Calculated properties

W₂Mo₂SeTe₇ (No. 8), -1% biaxial strain in the (100) plane by HSE -> calculated bandgap energy 1.19 eV
PtS (No. 216) by SOGGA -> formation energy per atom 0.03 eV/atom [measured: PtS (cooperite, P42/mmc): formation enthalpy -81.6 kJ/mol]
Cs₂UI₆ (No. 225) by LDA+U -> net magnetic moment μ 0.22 μB per atom
VCd₃ (No. 221), -1% uniaxial strain along [110] by GGA-PBEsol (remark: not the ground state) -> spin polarization near the Fermi level 28.19 %
AsS2 (P42nm) by HSEsol -> calculated bandgap energy 0.00 eV
SnGe₃Se₃Te (No. 6) by GLLB-SC -> CBM effective mass 0.47 m_0
Mg₄CuSe₅ (No. 71) by MACE-MPA-0 (machine-learned potential) -> wavenumber of the lowest-lying optical phonon at the Brillouin zone centre (negative if imaginary) 37.75 cm^-1
MgNi₂ (No. 62) by PBEsol+DMFT -> largest long-lived d-shell local moment in the paramagnetic state 0.152 μ_B, maximum instantaneous local moment of a d shell 0.946 μ_B, quasiparticle mass enhancement factor m*/mb 1.733
Nb2Co2GeTi (Pmc21) by r²SCAN (remark: doubtful: the average over energy may be far from the value at the Fermi level itself, and can even change the other way) -> DOS within ~0.4 eV of EF 0.725 states/eV per atom
ordered Hg₀.₅Cd₀.₅Te (No. 115) by r²SCAN -> isotropic shear modulus μ (Hill approximation) 13.89 GPa, aggregate Young's modulus Y (VRH) 37.37 GPa, elastic stiffness c11 63.18 GPa, elastic stiffness c12 23.15 GPa, elastic stiffness c13 34.82 GPa
AlNbF₈ (No. 38) by TASK -> threshold energy for strong absorption (10 per micrometer) 7.190 eV, reflectance (589 nm) 3.161 %, refractive index at a wavelength of 589 nm 1.433, imaginary part of the refractive index at 589 nm 0.000, refractive index at a wavelength of 193 nm 1.619, imaginary part of the refractive index at 193 nm 0.037
V₄PbC₂As (No. 187) by GGA-PBEsol -> DOS within ~0.2 eV of EF 0.685 states/eV per atom, isotropic shear modulus μ (Hill approximation) 93.47 GPa, aggregate Young's modulus Y (VRH) 238.4 GPa, elastic stiffness c11 305.0 GPa, elastic stiffness c12 107.4 GPa, elastic stiffness c13 121.0 GPa
K₂MgCl₂I₂ (No. 139), at 0.5 GPa by HSE -> relative volume change -2.698 %
VPt₃ (No. 221) by HSE -> volume per atom 14.9 Å^3/atom [measured: volume 14.49 Å³/atom (diffraction)]
Ti₂Nb₄Ni₉ (No. 2) by GAM (remark: doubtful: it includes the strain energy of another functional's geometry) -> formation energy per atom -0.09 eV/atom
CoNiAgCu (No. 25), -1% uniaxial strain along [001] by r²SCAN -> net magnetic moment μ 0.64 μB per atom